Calculated properties

| Formula | Symmetry | Case | Functional | Remark | Result | measured |
|---|---|---|---|---|---|---|
| Zn-Cu-Ag compound ZnCu2Ag | #123 | - | OFR2 | - | DOS within ~0.2 eV of EF 0.291 states/eV per atom; average vF 10.19 10⁵ m/s | - |
| MnSiN2 | #194 | - | r2SCAN+SOC | not the ground state | DOS within ~0.2 eV of EF 0.113 states/eV per atom; maximum local spin moment 2.912 μ_B; maximum absolute m_orb over all atomic sites 0.011 μ_B | - |
| Ga6Al2Se5S3 | #156 | (0001) plane strained biaxially by -1.5% | rev-vdW-DF2 | - | hole effective mass mh* harmonically averaged over directions 0.437 m0; strain energy Es 4.303 meV/atom; average in-plane stress (tensile positive) -1.881 GPa | - |
| Mn2Hf3Si4 (manganese hafnium silicide) | #12 | (001) plane strained biaxially by +2.25% | r2SCAN meta-GGA | - | volume per atom 15.6 Å3/atom | - |
| Fe6BSi2 | #189 | - | HSE06 hybrid DFT | - | formation energy from the elements -0.15 eV atom⁻¹ | - |
| In4GaP4As | R3m | - | r2SCAN meta-GGA | - | formation energy from the elements -0.37 eV atom⁻¹ | - |
| Mo-Mn-Os-Zn compound MoMnOsZn | #216 | - | PBEsol+SOC | - | magnetization M 0.22 μB per atom | - |
| Fr-K-Na-Bi compound FrKNaBi | #164 | - | DFT (PBEsol) | - | volume per atom 44.0 Å3/atom | - |
| HfMn2Hg3 | P4/mmm | - | MACE-MPA-0 (machine-learned potential) | - | Debye characteristic temperature from elastic data 189.5 K | - |
| FeMg6Ge2 (iron magnesium germanide) | #189 | (11-20) plane strained biaxially by -3% | r2SCAN meta-GGA | - | theoretical electronic band gap 0.00 eV | - |
| VO (vanadium oxide) | #186 | - | HSE06 hybrid DFT | - | DOS within ~0.4 eV of EF 0.764 states/eV per atom; E − E(R-3m) 89.16 meV/atom | - |
| PbMg2Zn2SeTe4 | #8 | - | optPBE-vdW | - | theoretical electronic band gap 1.19 eV | - |
| NiAu2 | Cmmm | - | PBEsol+SOC | - | DOS within ~0.2 eV of EF 1.031 states/eV per atom | - |
| SrAlBr6 | Fm-3m | - | MACE-MPA-0 (machine-learned potential) | without LO-TO splitting | highest phonon wavenumber at q = 0 (without LO–TO splitting) 194 1/cm | - |
| CO2 | #136 | at a pressure of 4 GPa | r2SCAN+D3(BJ) | - | minimum optical phonon frequency ω_min at the Γ point (imaginary modes negative) 146.0 1/cm | - |
| Li-Pt compound LiPt2 | #227 | - | DFT-LDA | - | formation energy from the elements -0.37 eV atom⁻¹ | - |
| Ga2ZrO5 (gallium zirconium oxide) | #63 | - | r2SCAN meta-GGA | - | theoretical smallest direct gap 4.252 eV | - |
| SrAuBi | P-6m2 | - | MS-PBEl | - | volume per atom 31.0 Å3/atom | SrAuBi (P63/mmc): volume = 28.80 Å³/atom (diffraction) |
| Eu-Pt compound EuPt | #63 | - | optPBE-vdW | doubtful: it includes the strain energy of another functional's geometry | formation energy from the elements -1.05 eV atom⁻¹ | - |
| C16H10ZnN4O2 | #2 | ε_[100] = +2.4%, uniaxial | GAM | doubtful | conduction-band effective mass 5.09 m0 | - |
| 4H-SiC | P63mc | +4.5% shear strain between [1-100] and [11-20] | MACE-MPA-0 (machine-learned potential) | - | strain energy Es 10.64 meV/atom; shear stress 7.200 GPa | - |
| CaTcF6 (calcium technetium fluoride) | #225 | - | WC | - | formation energy from the elements -2.84 eV atom⁻¹ | - |
| Sc2MnCuPb4 | Amm2 | - | DFT (PBEsol) | - | theoretical electronic band gap 0.00 eV | - |
| VW3Se6Te2 | #187 | - | r2SCAN+D3(BJ) | - | magnetization M 0.08 μB per atom | - |
| Co6SiSb | #123 | ε_[001] = -0.75%, uniaxial | PBEsol+DMFT | - | largest screened d-shell local moment in the paramagnetic phase 0.576 μ_B; largest unscreened (instantaneous) d-shell local moment 1.515 μ_B; mass enhancement factor 1.746 | - |
| SiSe2 | #164 | keeping the SiS2 lattice | rVV10 | - | bulk elastic modulus 95 GPa | - |
| TiZr2CrN4 (titanium zirconium chromium nitride) | #160 | - | PBEsol+DMFT | - | largest screened d-shell local moment in the paramagnetic phase 1.920 μ_B; largest unscreened (instantaneous) d-shell local moment 2.456 μ_B | - |
| Pb2Mg2SeTe3 | #115 | - | PET-OMAD-S (machine-learned potential) | without LO-TO splitting | highest phonon wavenumber at q = 0 (without LO–TO splitting) 248 1/cm | - |
| UAl3 | Pm-3m | +0.75% uniaxial strain along [001] | SevenNet-0 (machine-learned potential) | not the ground state | strain energy Es 0.264 meV/atom; tension-positive uniaxial stress 0.586 GPa | - |
| CsUF6 | R-3 | - | DFT (PBEsol) | - | elastic constant C44 3.09 GPa; maximum local spin moment 0.838 μ_B; Poisson's ratio (Hill) 0.245; longitudinal acoustic velocity (polycrystalline average) 1.819 km/s; transverse sound velocity vt of the polycrystalline aggregate 1.057 km/s; Debye characteristic temperature from elastic data 128.9 K | - |
| stannite Cu2CdSiTe4 | - | (110) plane strained biaxially by -2.4% | HSE06 hybrid DFT | - | theoretical electronic band gap 1.06 eV | - |
| C20H14S2 | #14 | at a pressure of 3 GPa | rVV10 | - | theoretical smallest direct gap 0.799 eV | - |